[SevenNet-l3i5+D3(BJ) (machine-learned potential)] SnAu2F8 (P-1, no. 2): mean atomic volume = 15.8 Å³/atom
[DFT-PBEsol] InGa2Al2P5 (I-4m2, no. 119), -3% biaxial strain in the (001) plane: mean atomic volume = 20.6 Å³/atom
[PET-OMat-S+D3(BJ) (machine-learned potential)] C5H5NO3S (P21/c), at 4 GPa: mean atomic volume = 8.4 Å³/atom; vs experiment: C5H5NO3S (P21/c) at ambient pressure: volume 10.26 Å³/atom (298 K, diffraction)
[rVV10] C7H8N4Te (P21, no. 4): mean atomic volume = 10.9 Å³/atom
[rMS-RPBEl] lithium (I4/mmm, no. 139): mean atomic volume = 20.9 Å³/atom; vs experiment: Li (Im-3m): volume 21.05 Å³/atom (20 K, diffraction)
[DFT-r2SCAN] AlB2N2Sb (P3m1, no. 156): mean atomic volume = 11.4 Å³/atom
[DFT-PBEsol] V2Mn3Al (Cmmm) (remark: doubtful): mean atomic volume = 11.7 Å³/atom
[r²SCAN+D3(BJ)] TiPtSn2S8 (P2/m, no. 10): mean atomic volume = 21.3 Å³/atom
[PET-OMat-S (machine-learned potential)] Fe2ZnGa (I4/mmm, no. 139): mean atomic volume = 12.9 Å³/atom
[SevenNet-0 (machine-learned potential)] CrFe4Rh (F-43m), +1.5% biaxial strain in the (001) plane: mean atomic volume = 11.6 Å³/atom
[PET-OMat-S+D3(BJ) (machine-learned potential)] α-MnMoO4-type CrVO4 (C2/m), at 1.5 GPa: mean atomic volume = 12.1 Å³/atom; vs experiment: CrVO4 (C2/m) at ambient pressure: volume 11.66 Å³/atom (293 K, diffraction)
[PET-MAD-S 1.6 (machine-learned potential)] Zr6Co4AgAu (I4/mmm, no. 139), +0.5% uniaxial strain along [001]: mean atomic volume = 17.2 Å³/atom
[rev-vdW-DF2] In2Al2Ga2Te5Se (Cm, no. 8), +3% uniaxial strain along [010]: mean atomic volume = 31.9 Å³/atom
[DFT (LDA)] BaSrAgBi (F-43m, no. 216), -2% biaxial strain in the (111) plane: mean atomic volume = 31.3 Å³/atom
[DFT (LDA)] CCl4 (C2/c), at 8 GPa: mean atomic volume = 16.6 Å³/atom
[PET-OMAD-S (machine-learned potential)] cubic Laves phase NbCr2, at 1.5 GPa: mean atomic volume = 13.4 Å³/atom; vs experiment: NbCr2 (Fd-3m) at ambient pressure: volume 14.13 Å³/atom (diffraction)
[TPSS] Y3Tl (Pm-3m), -1.5% biaxial strain in the (111) plane: mean atomic volume = 27.7 Å³/atom
[TPSS] MnPd5Si (P4/mmm, no. 123), +3.6% biaxial strain in the (001) plane: mean atomic volume = 15.4 Å³/atom
[DFT-PBEsol] Pt3Ni5 (I-4m2): mean atomic volume = 12.3 Å³/atom
[DFT-HSE06] LaNi4Ga2Al (R-3m, no. 166): mean atomic volume = 15.1 Å³/atom
[DFT-r2SCAN] cubic Mn3B7O13Br boracite, spins parallel: mean atomic volume = 9.6 Å³/atom; vs experiment: Mn3B7O13Br (Pca21): volume 9.70 Å³/atom (diffraction)
[DFT-PBEsol] post-perovskite CaRhO3: mean atomic volume = 11.0 Å³/atom
[DFT-r2SCAN] SrPdTe (I41md): mean atomic volume = 27.3 Å³/atom
[DFT-PBEsol] manganese pyrophosphate (P21/c, no. 14): mean atomic volume = 11.3 Å³/atom; vs experiment: Mn2P2O7 (C2/m): volume 11.45 Å³/atom (diffraction)
[DFT-r2SCAN] InGaMgO4 (R3m), -1.6% biaxial strain in the (0001) plane: mean atomic volume = 11.4 Å³/atom
[MACE-MPA-0 (machine-learned potential)] ScSbIn2O6 (R3): mean atomic volume = 13.5 Å³/atom
[DFT-PBEsol] Gd2InO2 (I4/mmm, no. 139): mean atomic volume = 20.6 Å³/atom
[MEAM (force field)] Cr3Ni (Pm-3n): mean atomic volume = 12.1 Å³/atom
[DFT-HSE06] WPdNi2Ge2 (P4mm): mean atomic volume = 13.5 Å³/atom
[PET-OMat-S (machine-learned potential)] Ag5Zn2 (P-1, no. 2): mean atomic volume = 17.0 Å³/atom
[DFT-r2SCAN] YScTe4 (C2/m, no. 12): mean atomic volume = 29.3 Å³/atom
[MACE-MPA-0 (machine-learned potential)] SiO2 (Fd-3m), +4.5% uniaxial strain along [111]: mean atomic volume = 17.7 Å³/atom; vs experiment: unstrained SiO2 (Fd-3m): volume 15.04 Å³/atom (diffraction)